lanthanum vanadate in P4/nbm, at 1.5 GPa
functional: r2SCAN
static permittivity: 15.9

Ga1 In2 Na3 O6 in C2/m
functional: PBEsol
computed smallest direct gap: 2.218 eV

Ag1 Mg1 Pd1 Zn1 in F-43m, on the lattice of MgRhPdZn
functional: r2SCAN
mean distance to the nearest neighbour: 2.642 Å
mean distance from the Ag site to its 8 nearest neighbours: 2.642 Å

ScRhAu4 in C2/m
functional: PBEsol
energy of formation: -0.41 eV per atom

Al1 Sn1 Ta1 in Imma
functional: PET-OMat-S (machine-learned potential)
shear modulus (Hill average): 43.31 GPa
Young's modulus (Hill average): 112.5 GPa
highest zone-centre vibration of the computed cell: 302.8 cm⁻¹
Poisson's ratio (Hill average): 0.298
longitudinal speed of sound in a polycrystal: 4.388 km/s
transverse speed of sound in a polycrystal: 2.352 km/s

As2 Cd1 In2 P2 Si1 in Fmm2
functional: r2SCAN
volume: 24.8 Å³ per atom

ThSi2-type yttrium disilicide
functional: PET-OMat-S (machine-learned potential)
volume: 19.3 Å³ per atom
measured: YSi2 (P6/mmm): volume = 17.71 Å³/atom (diffraction)

ScAlO3 in P21/m
functional: r²SCAN+D3(BJ)-ATM
static permittivity: 9.6

Sn1 Ta1 Ti2 in P4/mmm
functional: r²SCAN+rVV10
computed band gap: 0.00 eV

Al5 As2 Sb3 in R3m
functional: SG4
computed smallest direct gap: 0.519 eV

Mo1 O6 Zn3 in R3
functional: AM05
mean electronic relative permittivity: 6.125
long-wavelength refractive index (mean over directions): 2.475
birefringence (extraordinary less ordinary index): -0.116

Ca2 Mn1 O3 in P-3m1
functional: PBEsol+DMFT
largest lasting moment of a d shell in the paramagnet: 4.865 μB
largest instantaneous moment of a d shell: 4.879 μB

Au1 Co1 Sr4 in P4/mmm
functional: r²SCAN+rVV10
computed band gap: 0.00 eV

Zn3PI3 in Pm
functional: r2SCAN
static permittivity: 9.0

CsCl-type RhIn in Pm-3m, +1.6% biaxial strain in the (110) plane
functional: r2SCAN
density: 10.83 g/cm³
mean distance to the nearest neighbour: 2.758 Å
shortest distance from Rh to its first shell of neighbours: 2.758 Å
longest distance from Rh to its first shell of neighbours: 2.819 Å
strain normal to the (110) plane: -1.706 %

RbHS in Cmc21, at 3 GPa
functional: DD-r²SCANH
computed smallest direct gap: 6.494 eV

diniobium carbide in P-3m1
functional: HSE06
density of states within about 0.2 eV of the Fermi level: 0.231 states/eV per atom
mean Fermi velocity: 3.886 10⁵ m/s

B1 Cu1 Pt2 in P-3m1
functional: r2SCAN
volume: 13.1 Å³ per atom

zinc hexafluorostannate in R-3, +3% biaxial strain in the (0001) plane, other dimensions held
functional: PBEsol
energy relative to the unstrained cell: 2.454 meV/atom
mean in-plane stress, positive in tension: 0.895 GPa

Ga4PAs2Sb in I-42m, on the lattice of Al4PAs2Sb
functional: HSE06
computed smallest direct gap: 1.220 eV

Ag2 Sb1 Sn1 in Fm-3m
functional: MACE-MPA-0 (machine-learned potential)
volume: 23.2 Å³ per atom

Cd1 Na2 Se1 Si1 Te3 in Cm
functional: PBEsol
volume: 30.1 Å³ per atom

C2 Ge5 Sn1 in Cmm2, at 4 GPa
functional: r2SCAN
computed band gap: 0.00 eV

A15 Mo3Sn in Pm-3n
functional: r2SCAN
density of states within about 0.4 eV of the Fermi level: 0.567 states/eV per atom
shear modulus (Hill average): 111.9 GPa
Young's modulus (Hill average): 289.0 GPa
elastic constant C11: 423.2 GPa
elastic constant C12: 135.1 GPa
elastic constant C44: 94.41 GPa

RbLaIn2Cl6 in R3
functional: PBEsol
static permittivity: 12.1

Al1 Ca1 In5 in P4/mmm
functional: PET-MAD-S 1.6 (machine-learned potential)
lowest optical phonon at the zone centre (negative if imaginary): 40.43 cm⁻¹

TaPdTe3S in P3m1
functional: rev-vdW-DF2
volume: 25.1 Å³ per atom

Ga2Se2S in Cm
functional: r²SCAN+D3(BJ)
hole mass (harmonic mean over directions): 0.582 m_e
highest zone-centre vibration of the computed cell: 355.1 cm⁻¹
energy of mixing from Ga2S3 and Ga2Se3 in the Cmc21 structure: 12.14 meV/atom

Al1 La1 Pd2 in Pmmn, on the lattice of SrPd2Al
functional: HSE06
remark: doubtful
density of states within about 0.2 eV of the Fermi level: 0.455 states/eV per atom

Mo1 Ru1 in Pmma
functional: HSE06
remark: doubtful: it includes the strain energy of another functional's geometry
energy of formation: 0.09 eV per atom

GaAl2NP2 in Cm
functional: PBEsol
volume: 16.5 Å³ per atom

InGa2AlO6 in R-3, +0.75% biaxial strain in the (0001) plane
functional: r2SCAN
energy relative to the unstrained cell: 1.868 meV/atom
mean in-plane stress, positive in tension: 3.773 GPa